MACE-MPA-0 (a learned potential that was trained on PBE), at its own relaxed structure and not DFT's gives H$_4$B$_2$O$_4$ (P2$_1$/c) a volume of 11 Å³ per atom. As measured, H4B2O4 (P21/c) has a volume of 8.98 Å³/atom (273 K, diffraction).
r2SCAN0 gives NaBrO3 (P213) an a of 6.630 Å. Experimentally, NaBrO3 (P213) has a = 6.707 Å (single crystal, 298.2 K, X-ray diffraction).
r2SCAN0 gives spinel CoCr$_2$O$_4$ (Fd$\bar{3}$m) a formation energy per atom of -2.5 eV/atom. In experiments on CoCr2O4 (Fd-3m), the formation enthalpy is -1432.2 kJ/mol (spinel, 298 K).
r2SCAN0 predicts that perovskite KCuF3 (I4/mcm) has a calculated lowest direct bandgap of 6.24 eV.
HSEsol gives tolbachite (CuCl2) (C2/m) (remark: in its own antiferromagnetic order) a magnetic moment per atom of 0.0 μB/atom.
MS2 gives ErSi2 (P6/mmm) a volume of 18 Å³ per atom.
r2SCAN gives C15 LaAl$_2$ a C$_{33}$ of 149 GPa, a C$_{44}$ of 43.4 GPa and a C$_{66}$ of 43.4 GPa.
r2SCAN+D4 gives matlockite-type SrClF (P4/nmm) a calculated lowest direct bandgap of 6.50 eV.
revPBE gives UAs$_2$ (P4/nmm) a volume of 22 Å³ per atom. In the lab, it shows a volume of 21.15 Å³/atom (diffraction).
PBE+D3 predicts that LiYF$_4$ (I4$_1$/a) has an a of 5.183 Å and a length of lattice vector c of 10.768 Å. In experiments on LiYF4 (I41/a), a = 5.168 Å.
RPBE gives HgCl2 (Pnma) (remark: it relaxed far from the starting structure) a volume of 49 Å³ per atom. As measured, HgCl2 (Pnma) has a volume of 27.37 Å³/atom (diffraction).
r2SCAN+D4 predicts that tetragonal CeVO$_4$ (I4$_1$/amd) has an a of 7.353 Å and a length of lattice vector c of 6.485 Å. Experiment gives it a = 7.354, c = 6.488 Å (diffraction).